DFT results

- PbSnOF2 [Pmmn]: PBEsol average volume per atom 17.7 A^3/atom
- 2H-copper aluminum dioxide [#194]: CHGNet 0.3.0 (machine-learned potential) average volume per atom 10.2 A^3/atom [observed: volume 9.99 Å³/atom (diffraction)]
- Bi1 Li6 Sb1 [#166], +1% isotropic strain within the (0001) plane: SCAN average volume per atom 18.3 A^3/atom
- Pd4Se [P-421c], +1.5% uniaxial strain along [001]: PBEsol average volume per atom 15.4 A^3/atom
- Pd5Al3 [Pbam], +1.5% biaxial strain in the (010) plane: PET-OMat-S (machine-learned potential) average volume per atom 14.9 A^3/atom
- In6 S1 Se4 Te1 [#8], -1.2% isotropic strain within the (001) plane: SevenNet-l3i5+D3(BJ) (machine-learned potential) average volume per atom 27.1 A^3/atom
- cubic perovskite rubidium trifluorozincate [#221], -1% isotropic strain within the (110) plane: PBE+D3 average volume per atom 14.6 A^3/atom [observed: unstrained RbZnF3 (P63/mmc): volume 14.50 Å³/atom (diffraction)]
- Cs6CuAgO2 [P-6m2], -0.5% biaxial strain in the (0001) plane: PBEsol average volume per atom 37.6 A^3/atom
- molybdic anhydride-II: rVV10 average volume per atom 12.9 A^3/atom [observed: MoO3 (Pnma): volume 12.69 Å³/atom (diffraction)]
- N2 Ta1 Zr1 [#174]: MACE-MPA-0 (machine-learned potential) average volume per atom 12.3 A^3/atom
- Ni1 Pd1 Si2 [#11], +1% isotropic strain within the (001) plane: PET-OMAD-S (machine-learned potential) average volume per atom 13.4 A^3/atom
- V2Nb3Ta2C7 [R3m], -1% uniaxial strain along [0001]: PBEsol average volume per atom 10.3 A^3/atom
- scandium sesquioxide (Sc2O3) [#167]: rigid-ion Morse (force field) average volume per atom 11.7 A^3/atom [observed: Sc2O3 (Ia-3): volume 11.80 Å³/atom (diffraction)]
- Fe7 Ge4 [#187], -1% isotropic strain within the (11-20) plane: PBE average volume per atom 12.8 A^3/atom
- RuCo2PdSi8 [P4/mmm], at 8 GPa: PET-OMAD-S (machine-learned potential) average volume per atom 13.2 A^3/atom
- titanium disulphide (TiS2) [#194]: PBE+D3(BJ) average volume per atom 18.3 A^3/atom [observed: TiS2 (C2/m): volume 39.12 Å³/atom (diffraction)]